* (100)-oriented PtNiGe2 surface (Pmn21), 5.4 Å slab: optB86b-vdW DOS near EF (about ±0.2 eV) 0.540 states/eV per atom
* (100)-oriented GeSiO4 surface (Pmn21), 4.1 Å slab: PBE0@PBE calculated VBM–CBM gap 2.90 eV
* (11-20)-oriented MgZnSe2 surface (P3m1), 6.2 Å slab: PW91 ionization potential (IP) 6.05 eV
* (11-20)-oriented GeSiCSn surface (P3m1), 7.4 Å slab: PBEsol E_surf 0.90 J/m2
* GeHf3Si2N8 (Pm): PET-OMat-S (machine-learned potential) highest zone-center phonon frequency of the computed cell 936.4 cm^-1
* tetragonal PbTiO3 (P4mm): PBEsol (remark: doubtful) c 4.191 Å; vs expt.: a = 3.896, c = 4.136 Å (tetragonal perovskite type)
* GaP: PBEsol (remark: doubtful) bulk modulus B0 80 GPa; vs expt.: bulk modulus = 89 GPa (cubic)
* HfZrS3Se (P3m1), neutral S vacancy (site 1 of 3), 24-atom cell, from the pure elements: MACE-MPA-0+D3(BJ) (machine-learned potential) E_f 3.81 eV
* In3As2Sb (P3m1), neutral As vacancy (site 1 of 4), 36-atom cell: LDA (remark: doubtful) cell spin magnetic moment 0.269 μB, largest atomic spin magnetic moment 0.044 μB
* Al3NPAs (P3m1), (11-20) surface, 3.7 Å film: LDA CBM depth below vacuum 4.12 eV
* (110)-oriented fcc Co surface, 4.9 Å slab: PBEsol mean NN distance 2.362 Å, film thickness (nucleus to nucleus) 3.413 Å, minimum distance between any two atoms 2.362 Å
* (110)-oriented NbP surface (I41md), 7.0 Å slab: PBEsol E_surf 2.50 J/m2
* In2AlP3 (P-3m1), V_{P}⁰ (next to 6 In), 24-atom supercell: RPBE DOS near EF (about ±0.4 eV) 0.297 states/eV per atom
* Na3In (I4/mmm): PBEsol atomic volume 28.5 A^3/atom
* (110)-oriented NiCuAl surface (F-43m), 7.9 Å slab: LDA DOS near EF (about ±0.2 eV) 0.546 states/eV per atom
* 3R-MoSSe (R3m), ultrathin sheet, 3-layer: optB86b-vdW (remark: doubtful) CBM depth below vacuum 3.77 eV
* TiN: PBE atomic volume 9.6 A^3/atom; vs expt.: volume = 9.51 Å³/atom (diffraction)
* AlBN2 (Pmc21): PBEsol atomic volume 8.0 A^3/atom
* HfTiNi2Sn2 (Pmn21), As_{Sn} (next to 4 Hf, 4 Ni and 2 Ti), substitution level 1/8: PET-MAD-S 1.6 (machine-learned potential) substitution energy -0.38 eV
* Mg3CdO4 (P-43m): MACE-MPA-0 (machine-learned potential) bulk modulus B0 94 GPa
* Ge3C (P3m1), (11-20) surface, 3.6 Å film: PBE electron work function 4.28 eV
* Ga7AlN2P6 (Cm), Si substituting for N (next to 3 Al and 1 Ga), 1 in 6: PBE unit-cell parameter a 6.514 Å, unit cell dimension b 3.761 Å, c 24.66 Å, average distance from the dopant site to its 4 nearest neighbors 2.516 Å, volume change per atom 2.271 %
* In2GaAlN4 (P3m1), Pb_{In} (site 2 of 4), substitution level 1/12: PBEsol (remark: doubtful) cell spin magnetic moment 0.125 μB, largest atomic spin magnetic moment 0.028 μB
* (100)-oriented TaAs surface (I41md), 3.5 Å slab: HSE06 (remark: doubtful: the step to a band edge, which was taken from another method's bands, may not hold here) ionization potential (IP) 5.09 eV
* 3R-MoS2 (R3m), ultrathin sheet, 1-layer: non-SCC DFTB+LJ (tight binding) hole eff. mass (directional harmonic avg.) 0.901 m0
* (010)-oriented InGaSb2 surface (Cm), 8.6 Å slab: r²SCAN+D3(BJ)-ATM (remark: doubtful: it includes the strain energy of another functional's geometry) E_surf 0.53 J/m2
* RuNiSi2 (P21): PBEsol formation enthalpy -0.67 eV/atom
* (100)-oriented SrCdSi3 surface (I4mm), 4.6 Å slab: r²SCAN+D4 (remark: doubtful: it includes the strain energy of another functional's geometry) E_surf 0.65 J/m2
* (001)-oriented Ti2VC3 surface (Immm), 18.0 Å slab: PBEsol E_surf 3.74 J/m2
* In4P2AsSb (Pm): r2SCAN unit-cell parameter a 7.498 Å, unit cell dimension b 4.323 Å, c 7.513 Å, density 5.191 g/cm3, mean NN distance 2.605 Å, β (conventional cell) 109.4 °
* LiNbO3-type ZnGeO3: MACE-MPA-0+D3(BJ) (machine-learned potential) formation enthalpy -1.71 eV/atom
* BaPtSb (P-6m2), Sb_{i}⁰, 24-atom supercell: r2SCAN DOS near EF (about ±0.4 eV) 0.384 states/eV per atom